Computed values

monoclinic In3AsSb2 in Cm, No. 8 (ordering with P1 symmetry, 50% of pairs unlike) was studied in GGA-PBE, where its volume equals 34.1 Å³/atom.

EuAu2Sn in Fm-3m (+2.4% biaxial strain in the (110) plane) was studied in MACE-MPA-0 (machine-learned potential), where its volume equals 23.8 Å³/atom.

Within PET-OMat-S (machine-learned potential), trigonal intermetallic Fe3Co2Pt in P-3m1, No. 164 is found to have a volume of 12.5 Å³/atom.

Within GGA-PBE, hexagonal iron mercury aluminum silicide (FeHg3Al9Si5) in P-62m, No. 189 is found to have a volume of 17.9 Å³/atom.

Within r²SCAN, cubic strontium hafnium tin oxide (Sr2HfSnO6) in Fm-3m, No. 225 (P = 2 GPa) is found to have a volume of 13.5 Å³/atom.

orthorhombic intermetallic Fe2PtPd in Pmmm, No. 47 was studied in EAM (force field), where its volume equals 13.0 Å³/atom.

Within MACE-MPA-0 (machine-learned potential), Sc2YAlAs4 in Pmmm (at 5 GPa) is found to have a volume of 20.1 Å³/atom.

Within PET-OMat-S (machine-learned potential), trigonal In3N2P in P3m1, No. 156 is found to have a volume of 19.2 Å³/atom.

Within rVV10, trigonal titanium tin selenide (TiSnSe4) in P3m1, No. 156 (ordering with P3m1 symmetry, 50% of pairs unlike) is found to have a volume of 25.3 Å³/atom.

Within GGA-PBEsol, zinc-blende GaN (biaxially strained by +3% in the (110) plane) is found to have a volume of 11.9 Å³/atom. In experiments on unstrained GaN (P63mc), the volume is 11.52 Å³/atom (diffraction).

Within rev-vdW-DF2, TaNbN2 in P-6 is found to have a volume of 11.4 Å³/atom.

Within SevenNet-0 (machine-learned potential), tetragonal intermetallic NaPb3 in P4/mmm, No. 123 (biaxially strained by -1.5% in the (110) plane) is found to have a volume of 29.9 Å³/atom. Measurements on unstrained NaPb3 (Pm-3m) find a volume of 29.13 Å³/atom (diffraction).

Within GGA-PBEsol, trigonal ordered Ta1.5Nb1.5VN4 in P3m1, No. 156 (biaxially strained by -2.4% in the (0001) plane) is found to have a volume of 9.7 Å³/atom.

Within GGA-PBEsol, rhombohedral intermetallic Ru2Ir2Co in R3m, No. 160 (+1.5% [0001] uniaxial strain) is found to have a volume of 13.3 Å³/atom.

rhombohedral ordered Hg0.5Zn0.5Te in R3m, No. 160 was studied in Stillinger-Weber (force field), where its volume equals 30.9 Å³/atom.

Within PBE+D2, wurtzite BeTe is found to have a volume of 22.2 Å³/atom.